Q: What does r2SCAN+rVV10 give for C₁₂H₁₆F₆O₆ [P2₁2₁2]?
A: The V/N is 9.3 Å3/atom.

Q: What does r2SCAN+U+rVV10 give for FePtCl6·6H2O [P-1]?
A: The V/N is 12.5 Å3/atom.
When FeH12PtCl6O6 (R-3) is measured, the volume is 13.31 Å³/atom (293 K, diffraction).

Q: What does r²SCAN give for GaRu₅Hf₄ [P4/mmm]?
A: The V/N is 16.2 Å3/atom.

Task: estimate the r2SCAN+rVV10 result for AuCuTl₂Cl₆ [I4/mmm].
Answer: V/N 24.8 Å3/atom

Q: What does r²SCAN give for Ga₂Co₁₅Pr₂ [R3̄m]?
A: The V/N is 13.3 Å3/atom.

Q: What does r2SCAN+U+rVV10 give for Cs2FeSnBr6 [Immm]?
A: The V/N is 33.8 Å3/atom.

Task: estimate the r2SCAN+U result for GdCo3O6 [C2/m].
Answer: V/N 11.0 Å3/atom

Q: What does r²SCAN give for Zn₄IrNi₇ [P1̄]?
A: The V/N is 11.5 Å3/atom.

Task: estimate the r2SCAN+rVV10 result for C₁₁H₁₁CuNO₇ [P1̄].
Answer: V/N 9.2 Å3/atom

Q: What does r²SCAN give for Al₃MnHf₃Si₂ [P6̄2m]?
A: The V/N is 16.2 Å3/atom.

Q: What does r²SCAN give for Hf₂MgSc₂ [P3̄m1]?
A: The V/N is 23.5 Å3/atom.

Q: What does r²SCAN give for Ga₂RhMn [P4/mmm]?
A: The V/N is 13.9 Å3/atom.